| crystal | space group | case | experiment | theory | remark | result |
|---|---|---|---|---|---|---|
| NaTaO3 | Pnma | at 3 GPa | - | GLLB-SC | - | conduction-band effective mass 1.69 m0 |
| AlB<sub>3</sub>P<sub>4</sub> | R3m, no. 160 | - | - | DFT-LDA | doubtful: it includes the strain energy of another functional's geometry | formation enthalpy -0.30 eV/atom |
| Rb2SrSn2S4 | C2/m | - | - | HSE06 hybrid DFT | - | lattice parameter along the a axis 17.84 Å; unit-cell edge length b 4.131 Å; lattice parameter c 8.489 Å; density 3.717 g/cm³; average distance from each atom to its closest neighbor 2.757 Å; conventional-cell β 117.0 degrees |
| HfZr<sub>2</sub>Ru<sub>4</sub>Ge<sub>2</sub>Si<sub>2</sub> | Immm, no. 71 | - | - | HSE06 hybrid DFT | - | formation enthalpy -0.87 eV/atom |
| InGa<sub>5</sub>B<sub>2</sub>N<sub>8</sub> | R3m, no. 160 | - | - | r2SCAN meta-GGA | - | conduction-band effective mass 0.27 m0 |
| MoGeO<sub>2</sub> | P3m1, no. 156 | - | - | r2SCAN+rVV10 | - | average volume per atom 12.1 A^3/atom |
| AlB2-type HfB<sub>2</sub> | P6/mmm, no. 191 | +3% uniaxial deformation along [1-100] | unstrained HfB2 (P6/mmm): band gap = 0 eV (a metal, no gap) | r2SCAN-L | - | theoretical energy gap 0.00 eV |
| cubic antiperovskite Ca<sub>3</sub>GeO | - | at p = 3 GPa | Ca3GeO (Pm-3m) at ambient pressure: volume = 21.14 Å³/atom (diffraction) | MACE-MPA-0 (machine-learned potential) | - | average volume per atom 20.9 A^3/atom |
| Cd<sub>3</sub>Mg<sub>4</sub>SSe<sub>6</sub> | Cm, no. 8 | - | - | PET-MAD-S 1.6 (machine-learned potential) | - | average volume per atom 26.8 A^3/atom |
| Cu<sub>2</sub>HgSiSe<sub>2</sub>Te<sub>2</sub> | Fmm2, no. 42 | - | - | PET-MAD-S 1.6 (machine-learned potential) | - | average volume per atom 25.3 A^3/atom |
| Mg<sub>5</sub>ZnSSe<sub>5</sub> | R3, no. 146 | - | - | evGW0@r2SCAN | - | theoretical direct band gap 4.378 eV |
| HfZr<sub>2</sub>GeS<sub>8</sub> | C222, no. 21 | - | - | MS1 | - | directionally averaged hole effective mass (harmonic mean) 0.967 m0 |